- monoclinic AgAlSSe (Cc, monoclinic), +0.75% biaxial strain in the (010) plane: PBEsol+D3(BJ) conduction-band effective mass 0.17 m_e
- TaWS3Se (P3m1), -2% biaxial strain in the (0001) plane: PBE+D3(BJ) average DOS within approximately ±0.2 eV of the Fermi level 0.453 states/eV per atom, strain energy 13.53 meV atom⁻¹, average in-plane stress (tensile positive) -5.717 GPa
- hexagonal-diamond germanium, -2.25% uniaxial strain along [11-20]: GGA-PBEsol mean lateral strain ε_lat 0.347 %
- H2MnO2, sheet: GGA-PBEsol IP 1.7 eV
- monoclinic AuGaSeTe (Cc, monoclinic): GGA-PBEsol cell volume per atom 27 Å3/atom
- Mn6GaSn (P-6m2): GGA-PBE (remark: not the ground state) average DOS within approximately ±0.2 eV of the Fermi level 1.198 states/eV per atom, spin polarization near EF 13.19 %, largest local magnetic moment (spin contribution) 1.850 Bohr magnetons
- CdZnIn4O8 (F-43m): HSE06@PBE calculated minimum direct band gap 2.658 eV
- tetragonal ordered MgS0.25Te0.75 (P-4m2, tetragonal), +1.5% biaxial strain in the (001) plane, other dimensions held: GGA-PBE (remark: without LO-TO splitting) highest optical phonon frequency at Γ 295 cm⁻¹
- In5GaN6 (P3m1), -3% biaxial strain in the (0001) plane: GGA-PBEsol cell parameter a 3.375 angstrom, c-axis length 17.32 angstrom, ρ_calc 7.074 g/cm^3, average nearest-neighbor distance 2.075 angstrom, minimum first-shell coordination distance d_min of N 1.920 angstrom, maximum distance from N to its first-shell neighbors 2.167 angstrom
- Zr2S3Se (P3m1): PBE+D3(BJ) hole eff. mass (directional harmonic avg.) 0.303 m_e, Hill shear modulus 27.39 GPa, Hill Young's modulus EH 66.60 GPa, elastic stiffness c11 131.2 GPa, elastic stiffness c12 26.26 GPa
- tetragonal Pt2AgZn (P4/mmm, tetragonal): PET-OMAD-S (machine-learned potential) cell volume per atom 15 Å3/atom
- trigonal ordered Hg0.5Zn0.5S (P3m1, trigonal), +1.6% biaxial strain in the (0001) plane: Stillinger-Weber (force field) strain energy 4.744 meV atom⁻¹, average in-plane stress (tensile positive) 2.098 GPa
- rhombohedral InGaAl2O6 (R3, rhombohedral), +0.8% biaxial strain in the (0001) plane: GGA-PBE (0001) out-of-plane strain -0.516 %
- Li2GeTeO6 (R3), -1% biaxial strain in the (0001) plane: LAK hole eff. mass (directional harmonic avg.) 1.990 m_e, strain energy 1.975 meV atom⁻¹, average in-plane stress (tensile positive) -3.056 GPa
- Li4SiO4 (P-1): MACE-MPA-0 (machine-learned potential) cell volume per atom 10 Å3/atom
- chromium thiophosphate, free-standing 2D crystal: GGA-PBEsol cell parameter a 7.161 angstrom, cell length b 10.77 angstrom, average nearest-neighbor distance 2.102 angstrom, thickness d from the bottommost to the topmost atom 3.626 angstrom
- hexagonal Mg3Mn6Ge5 (P63/m, hexagonal): GGA-PBE calculated Eg sampled on the k-grid (possibly larger than the full-zone gap, set to 0 when less than 0.1 eV) 0.00 eV
- trigonal TiSn3S5Se3 (P3m1, trigonal), +1.2% uniaxial strain along [1-100]: PET-OMAD-S+D3(BJ) (machine-learned potential) strain energy 1.054 meV atom⁻¹, uniaxial tensile stress (negative in compression) 1.293 GPa
- triclinic YSc2InN4 (P1, triclinic): PET-OMat-S (machine-learned potential) lowest Γ-point phonon frequency excluding acoustic modes (imaginary reported as negative) 121.7 cm⁻¹
- tetragonal Pb3ZrTi2O9 (P4mm, tetragonal): GGA-PBE hole eff. mass (directional harmonic avg.) 0.625 m_e, Hill shear modulus 31.49 GPa, Hill Young's modulus EH 80.14 GPa, elastic stiffness c11 174.3 GPa, elastic stiffness c12 76.69 GPa
- elpasolite Rb2KFeF6: GGA-PBE cell volume per atom 18 Å3/atom [experimental value: volume = 17.44 Å³/atom (293 K, diffraction)]
- L12 Fe3Pt (Pm-3m): GGA-PBEsol ρ_calc 12.21 g/cm^3, average nearest-neighbor distance 2.593 angstrom, cell parameter a 3.667 angstrom, mean bond length between the Fe site and its 12 nearest neighbours 2.593 angstrom [experimental value: a = 3.75 Å (L1_2)]
- cubic cesium auride (Pm-3m, cubic): PET-MAD-S 1.6 (machine-learned potential) cell volume per atom 39 Å3/atom [experimental value: volume = 38.71 Å³/atom (diffraction)]
- monoclinic TaVO5 (P21/m, monoclinic), +3% biaxial strain in the (010) plane, other dimensions held: r2SCAN meta-GGA average nearest-neighbor distance 1.795 angstrom, minimum first-shell coordination distance d_min of Ta 1.826 angstrom, maximum distance from Ta to its first-shell neighbors 2.330 angstrom